Compound	Symmetry	Functional	Volume [Å³/atom]	lab value
tetragonal SiS2	P42/nmc	hybrid DFT (HSE06)	31	SiS2 (I-42d): volume = 21.34 Å³/atom (diffraction)
monoclinic ordered W0.5Mo0.5O2	P21	hybrid DFT (HSE06)	11	-
orthorhombic niobium rhodium germanide NbRhGe	Pnma	r2SCAN+rVV10	15	-
MoReB4	P-6m2	DFT (r2SCAN)	9	-
L12 Fe3Ga	-	DFT (r2SCAN)	12	volume = 12.67 Å³/atom (diffraction)
BeSnP2	I-42d	r2SCAN+rVV10	20	-
Li4Al20O31	R3	DFT (r2SCAN)	9	-
TiV2O6	Amm2	HSEsol	10	-
tetragonal Ta9Co8CuGa2Ge7	I-4m2	DFT (r2SCAN)	15	-
tetragonal samarium bismuth oxide Sm3BiO3	P42/mnm	DFT (r2SCAN)	20	-
tetragonal calcium palladium arsenide CaPd4As2	P42/mnm	DFT (r2SCAN)	17	-
rhombohedral Mg3B4O	R-3m	DFT (r2SCAN)	10	-
stannite Cu2HgSnTe4	-	DFT (r2SCAN)	30	-
rhombohedral La6Ni6P16S	R3m	DFT (r2SCAN)	18	-
tetragonal NdDyBiO4Br	P4mm	hybrid DFT (HSE06)	18	-
KLa2Sc2Ru2As2O5	I4/mmm	DFT (r2SCAN)	16	-